When Ti8N5 (P-4m2) (+1.5% biaxial strain in the (100) plane) is calculated with DFT (r2SCAN), the density of states within about 0.4 eV of the Fermi level is 0.543 states/eV per atom, the energy relative to the unstrained cell is 4.823 meV/atom and the mean in-plane stress, positive in tension is 4.829 GPa. We ran AM05 on NiPtGeSi (P21/m) (on the lattice of PtPdGeSi) and found that its density of states within about 0.2 eV of the Fermi level is 0.379 states/eV per atom. We ran DFT (r2SCAN) on Sn3ZnO4 (Pmm2) and found that its theoretical smallest direct gap is 1.948 eV. When AuSb2 (Pa-3) is calculated with PET-MAD-S 1.6 (machine-learned potential), the volume is 25.7 Å³ per atom. Experiment gives it a volume of 24.60 Å³/atom (diffraction). When Cd4SSeTe2 (Pm) (at 0.5 GPa) is calculated with DFT-PBE, the volume is 31.3 Å³ per atom. When SiC (Pmma) is calculated with DFT-PBEsol, the volume is 10.7 Å³ per atom. As measured, SiC (27-layer polytype, R3m) has a volume of 10.34 Å³/atom (diffraction). We ran DFT (LDA) on MoAsBr (R3m) (at 1 GPa) and found that its volume is 18.9 Å³ per atom. We ran PET-MAD-S 1.6 (machine-learned potential) on Al2Ca (P6/mmm) (started as P-3m1) and found that its energy relative to the P6/mmm structure is 0.00 meV/atom. When ordered Ta0.5Nb0.5N (P4/mmm) is calculated with PET-OMat-S (machine-learned potential) (remark: without LO-TO splitting), the highest zone-center phonon frequency is 432 cm⁻¹. We ran PBE+U on CrCoNa2O4 (C2/c) and found that its net magnetic moment is 0.00 μB per atom. When a sheet of CdI2 (+1.5% biaxial strain in its plane) is calculated with WC, the lowest optical phonon at the zone centre (negative if imaginary) is 54.66 cm⁻¹. When AlGa2Sb3 (P63mc) is calculated with PBE+D4, the theoretical smallest direct gap is 0.234 eV. When NbP (I41md) (at 6 GPa) is calculated with DFT-PBEsol, the lowest optical phonon at the zone centre (negative if imaginary) is 191.3 cm⁻¹. When ordered Hf0.5Ti0.5O2 (P-4m2) is calculated with DFT-PBE, the formation energy is -3.10 eV per atom. When HfTiO4 (orthorhombic alpha-PbO2 type, disordered, Pbcn) is measured, the formation enthalpy is -2034 kJ/mol (powder, 298 K, oxide-melt solution calorimetry with tabulated oxide enthalpies). We ran DFT-PBEsol on Pb4Te3Se (Pm-3m) (on the lattice of Ba4Te3Se) (remark: without LO-TO splitting) and found that its highest zone-center phonon frequency is 54 cm⁻¹. When ScInCS (P3m1) is calculated with DFT (LDA) (remark: doubtful), the hole mass (harmonic mean over directions) is 0.386 m_e. When PdPtFeCr (Pmm2) (+3.38% shear strain between [001] and [010]) is calculated with vdW-DF-cx, the density of states within about 0.4 eV of the Fermi level is 0.941 states/eV per atom and the largest spin moment on one atom is 2.874 μB. We ran MS2 on TiZrPb2O6 (P4/mmm) (started as P4/mmm) and found that its theoretical band gap is 2.26 eV. When HoB2 (P6/mmm) (-2% biaxial strain in the (0001) plane) is calculated with DFT-PBE, the volume is 11.5 Å³ per atom. In experiments on unstrained HoB2 (P6/mmm), the volume is 11.85 Å³/atom (diffraction). When ordered Ge0.5Sn0.5O2 (Pmmm) is calculated with hybrid DFT (HSE06), the theoretical band gap is 2.55 eV. When Ta (Im-3m) (-1% biaxial strain in the (001) plane) is calculated with DFT-PBE, the density of states within about 0.2 eV of the Fermi level is 1.341 states/eV per atom, the mean Fermi velocity is 5.911 10⁵ m/s, the energy relative to the unstrained cell is 2.706 meV/atom and the mean in-plane stress, positive in tension is -2.601 GPa. We ran DFT-PBEsol on MgCaLi2AsPO8 (P3) and found that its formation energy is -2.39 eV per atom. When AlInPSb (R3m) (+2.4% biaxial strain in the (0001) plane, other dimensions held) is calculated with PET-OMat-S (machine-learned potential), the energy relative to the unstrained cell is 10.15 meV/atom and the mean in-plane stress, positive in tension is 2.330 GPa. We ran revPBE on LaLuO3 (P3m1) (remark: doubtful) and found that its hole mass (harmonic mean over directions) is 1.205 m_e. When wurtzite InP (-1% biaxial strain in the (0001) plane) is calculated with GFN1-xTB (tight binding), the lowest optical phonon at the zone centre (negative if imaginary) is 44.86 cm⁻¹. We ran DFT-PBEsol on PtSnTaS6 (P3m1) (at 1 GPa) and found that its theoretical band gap is 0.00 eV. We ran DFT-PBE on Au3In3N2Bi2 (P4mm) and found that its density of states within about 0.2 eV of the Fermi level is 0.457 states/eV per atom. We ran DFT-PBEsol on GaAlAsSb (Pmm2) (remark: without LO-TO splitting) and found that its highest zone-center phonon frequency is 342 cm⁻¹. When Bi2SnPb (R3m) is calculated with PBE+D3(BJ), the formation energy is 0.25 eV per atom. We ran DFT (LDA) on ordered CdSe0.5Te0.5 (R3m) and found that its volume is 30.5 Å³ per atom. When AgMg14Sb (P-6m2) is calculated with DFT-PBEsol, the volume is 21.7 Å³ per atom. When Ni7PtGe2Si6 (Pm) is calculated with MACE-MPA-0 (machine-learned potential) (remark: without LO-TO splitting), the highest zone-center phonon frequency is 391 cm⁻¹.